Computed values

c-BAs by PBEsol0 => calculated widest gap near the Fermi level 2.470 eV, calculated gap between filled and empty levels 2.470 eV; vs experimental value: band gap 1.82 eV (zincblende)
wolframite-type MgWO4 [P2/c, #13], Te on the W site (Te_W), 1 in 4 by r2SCAN meta-GGA => calculated widest gap near the Fermi level 3.460 eV, calculated gap between filled and empty levels 3.460 eV; vs experimental value: MgWO4 (P2/c): optical gap 4.17 eV (at an unstated temperature, by ultraviolet–visible spectroscopy, on a sample made by solid-state reaction)
magnesium telluride MgTe [F-43m, #216], Hf on the Mg site (Hf_Mg), 1 in 16 by PBEsol+SOC (remark: doubtful: the moment doesn't fit the electron count, so bands are partly filled on this k-mesh) => calculated widest gap near the Fermi level 2.030 eV, calculated gap between filled and empty levels 0.000 eV; vs experimental value: undoped MgTe (F-43m): band gap 3.5 eV (quoted in the Experimental column of Table 1)
SiGe [Pmmn] by r2SCAN meta-GGA => calculated widest gap near the Fermi level 0.396 eV, calculated gap between filled and empty levels 0.396 eV; vs experimental value: Si0.5Ge0.5 (alloy, amorphous): optical gap 1.43 eV (film, hydrogenated a-Si,Ge:H, about 50 at.% Ge, magnetron sputtered, Tauc plot)
Y2Sc3InN6 [P2/m], neutral N vacancy (next to 1 In, 3 Sc and 2 Y), 24-atom cell by HSE06 hybrid DFT => calculated widest gap near the Fermi level 0.967 eV, calculated gap between filled and empty levels 0.000 eV
α-FeSO4 by HISS => calculated widest gap near the Fermi level 5.434 eV, calculated gap between filled and empty levels 5.434 eV, largest spin moment on one atom 3.598 μB; vs experimental value: ordered moment 4.1 μB (orthorhombic, for Fe, 4.2 K)
lanthanum chromium aluminum sulfide La3CrAlS7 [P63, #173], neutral interstitial La (La_i), 24-atom cell by SCAN+rVV10 => calculated widest gap near the Fermi level 0.239 eV, calculated gap between filled and empty levels 0.239 eV
In4Ga4Se7Te [Pm], neutral O interstitial, 32-atom cell by HSE06+D3(BJ) => calculated widest gap near the Fermi level 1.379 eV, calculated gap between filled and empty levels 1.379 eV
pyrite-type SnO2 [Pa-3], Si substituting for O, 1 in 16 by HSE06 hybrid DFT => calculated widest gap near the Fermi level 1.328 eV, calculated gap between filled and empty levels 1.103 eV; vs experimental value: SnO2 (P42/mnm): band gap 3.5 eV (n-type electrode)
ZnMoO4 [P2/c], As substituting for O (2-fold site), 1 in 16 by HSE06 hybrid DFT => calculated widest gap near the Fermi level 1.815 eV, calculated gap between filled and empty levels 1.815 eV, net spin moment of the cell 1 μB; vs experimental value: undoped ZnMoO4 (wolframite, P2/c): band gap 3.22 eV
ThPbI6 [P-31c], Te substituting for I, 1 in 24 by HSE06 hybrid DFT => calculated widest gap near the Fermi level 1.295 eV, calculated gap between filled and empty levels 1.291 eV, net spin moment of the cell 1 μB, largest spin moment on one atom 0.587 μB
tialite (Al2TiO5), Pd on the Ti site (Pd_Ti), 1 in 6 by DD-r2SCANH => calculated widest gap near the Fermi level 4.253 eV, calculated gap between filled and empty levels 4.253 eV
Rb2CuVS4 [Fddd], Sn substituting for V, 1 in 4 by r2SCAN meta-GGA => calculated widest gap near the Fermi level 1.375 eV, calculated gap between filled and empty levels 0.000 eV
ordered In0.5Ga0.25Al0.25P [I-42m, #121], Hg on the Al site (Hg_Al), 1 in 4 by r2SCAN meta-GGA => calculated widest gap near the Fermi level 1.524 eV, calculated gap between filled and empty levels 0.000 eV; vs experimental value: undoped In0.5Ga0.25Al0.25P (alloy, F-43m): band gap 2.25 eV (disordered alloy, at direct-indirect crossover composition)
Na2ZnGe2S6 [Cc, #9], Li on the Na site (Li_Na) (6-fold site), 1 in 8 by DFT (PBEsol) => calculated widest gap near the Fermi level 2.220 eV, calculated gap between filled and empty levels 2.220 eV; vs experimental value: undoped Na2ZnGe2S6 (Cc): band gap 3.25 eV
fergusonite LuNbO4, Mn on the Nb site (Mn_Nb), 12.5% Mn by HSE06 hybrid DFT => calculated widest gap near the Fermi level 3.331 eV, calculated gap between filled and empty levels 3.331 eV, net spin moment of the cell 2 μB, largest spin moment on one atom 1.718 μB